Simulation summary

At the r²SCAN level, TiNb (Cmmm) (in the NbMn lattice) shows a mean density of states in a window of roughly ±0.2 eV centred on E_F of 1.209 states/eV per atom and an average Fermi velocity of 4.647 10⁵ m/s.

At the LDA level, GeBi4Te7 (P-3m1) shows a calculated energy gap of 0.4 eV. Experiment gives it a band gap of 0.22 eV (0 K, intrinsic conductivity against temperature).

According to AM05, rhombohedral CoLaO3 has an average volume per atom of 11 Å^3/atom. As measured, CoLaO3 (Pm-3m) has a volume of 11.15 Å³/atom (diffraction).

At the PBE level, TiZrMo4N6 (P3m1) shows an average volume per atom of 10 Å^3/atom.